Computed values

When TlTe (P42/nmc) is measured, the volume is 31.97 Å³/atom (diffraction).
Task: estimate the r²SCAN result for TlTe (thallium monotelluride) (space group I4/mcm).
Answer: cell volume per atom 34 A^3/atom

Q: What does r²SCAN give for A15 triniobium aluminide (space group Pm3̄n) (-1.5% uniaxial strain along [001], other dimensions held)?
A: The mean nearest-neighbour distance is 2.627 Å, the shortest Al–neighbor distance in the first coordination shell is 2.875 Å and the first-shell Al bond distance (max.) is 2.889 Å.

Q: What does PET-OMat-S (machine-learned potential) give for MoCo₃Si₅ (space group I4̄m2) (remark: without LO-TO splitting)?
A: The top zone-centre optical mode is 375 cm⁻¹.

Q: What does HSE give for PtI2Br (space group C2/c) (+1% biaxial strain in the (001) plane)?
A: The calculated bandgap energy is 1.1 eV.

Task: estimate the HSE06+D3(BJ) result for C4H2N2O4 (space group P21/c) (at 3 GPa).
Answer: calculated lowest direct bandgap 3.694 eV

Q: What does revTPSS give for K₂GeI₆ (space group I4/m)?
A: The cell volume per atom is 38 A^3/atom.

Q: What does PBEsol+SOC give for Nb₃CrAl₂C₂ (space group P3m1)?
A: The calculated bandgap energy is 0.0 eV.

When TaRu (P4/mmm) at ambient pressure is measured, the volume is 15.37 Å³/atom (diffraction).
Task: estimate the r²SCAN result for TaRu (space group P4/mmm) (at 8 GPa).
Answer: cell volume per atom 15 A^3/atom

Q: What does DFT-LDA give for La₃Co₇Pd₂ (space group R3̄m)?
A: The magnetic moment is 0.6 Bohr magnetons per atom.

Q: What does r²SCAN give for Nb₃CoNi₂Si₃ (space group P3m1)?
A: The cell parameter a is 3.817 Å, the c-axis length is 10.66 Å, the density ρ is 6.659 g cm⁻³ and the mean nearest-neighbour distance is 2.370 Å.

Task: estimate the HSE result for AgTlMnTe2 (space group F222) (at 1.5 GPa).
Answer: magnetic moment 0.0 Bohr magnetons per atom

Task: estimate the r2SCAN+D4 result for ZnAl₂Se₄ (zinc aluminum selenide) (space group R3̄m) (+3% biaxial strain in the (0001) plane, other dimensions held).
Answer: effective mass of electrons 0.19 m0

Q: What does HSE give for NaAu3ZrTe4 (space group P-42m) (-3.6% biaxial strain in the (100) plane, other dimensions held)?
A: The effective mass of electrons is 0.65 m0.

Experiment gives Sb2Te3 (rhombohedral, R-3m) a formation enthalpy of -56.5 kJ/mol (298 K).
Task: estimate the MACE-MPA-0 (machine-learned potential) result for Sb₂Te₃ (diantimony tritelluride) (space group R3̄c).
Answer: enthalpy of formation -0.1 eV per atom

Measurements on NbAs (I41md) find a band gap of 0 eV (metallic, no gap).
Q: What does HSE give for NbAs (niobium monoarsenide) (space group I4₁md)?
A: The calculated bandgap energy is 0.0 eV.

Task: estimate the HSE result for Zr₂VW₃ (space group P4/mmm).
Answer: calculated bandgap energy 0.0 eV

Q: What does r²SCAN give for Al₇N₅P₂ (space group I4̄m2)?
A: The cell volume per atom is 13 A^3/atom.

Q: What does r2SCAN-L give for Be₃HgS₄ (space group P4̄3m)?
A: The enthalpy of formation is -0.8 eV per atom.

Task: estimate the DFT-LDA result for CaZnCdSO6 (space group R3) (remark: doubtful: the cells may differ in a second way, such as a distortion that only some of them made, so their differences needn't come from the stated change).
Answer: cell volume per atom 10 A^3/atom

Q: What does r2SCAN+rVV10 give for Mo3Ir2Cu3 (space group R32)?
A: The cell volume per atom is 14 A^3/atom.

Experimentally, P (black phosphorus (orthorhombic), Cmce) at ambient pressure has a band gap of 0.33 eV (4.4 K, scanning tunneling spectroscopy).
Q: What does r2SCAN+D3(BJ) give for simple cubic elemental phosphorus (at 2.5 GPa)?
A: The calculated bandgap energy is 0.0 eV.

Task: estimate the GGA-PBE result for Fe₃PtSb₁₂ (space group R3̄).
Answer: largest single-site spin moment (m_max) 0.700 Bohr magnetons

Task: estimate the PBEsol+DMFT result for ordered Fe₂NiIn₀.₅Ga₀.₅ (space group P4̄m2).
Answer: max. long-lived d moment (PM state) 2.465 Bohr magnetons and maximum equal-time d-shell moment 2.697 Bohr magnetons

Task: estimate the HSE result for Sc4IrCu3 (space group P4/mmm).
Answer: calculated bandgap energy 0.0 eV

Q: What does SevenNet-0 (machine-learned potential) give for CdRhCo₂C (space group P4/mmm) (remark: without LO-TO splitting)?
A: The top zone-centre optical mode is 497 cm⁻¹.

Task: estimate the WC result for HfAu₂ (space group I4/mmm) (at 3 GPa).
Answer: DOS within ~0.2 eV of E_F 0.484 states/eV per atom and mean carrier speed at the Fermi energy 2.969 10⁵ m/s

Q: What does r²SCAN give for Hf₂TiN (space group Cmmm) (on the lattice of Hf2ZrN)?
A: The DOS within ~0.2 eV of E_F is 0.568 states/eV per atom and the mean carrier speed at the Fermi energy is 3.236 10⁵ m/s.

Q: What does GGA-PBEsol give for AgCuAl₂S₄ (space group I4̄2m) (at 15 GPa)?
A: The calculated bandgap energy is 1.8 eV.

Q: What does HSE give for Fe₉Al₂Ga (space group C2/c) (remark: doubtful: it includes the strain energy of another functional's geometry)?
A: The energy difference ΔE with respect to the Immm ordered configuration is -1.201 meV/atom.

Q: What does GW (G0W0@HSE06) give for Cs2TaOBr5 (space group I4mm)?
A: The calculated bandgap energy is 4.9 eV.

Task: estimate the MEAM (force field) result for Cr8Co (space group I4/mmm) (+1.2% uniaxial strain along [100]).
Answer: E_strain 1.121 meV/atom and uniaxial stress (+ tensile, − compressive) 2.496 GPa

Task: estimate the GGA-PBEsol result for Mn₂Zr₂CSn₂ (space group I4/mmm).
Answer: cell volume per atom 17 A^3/atom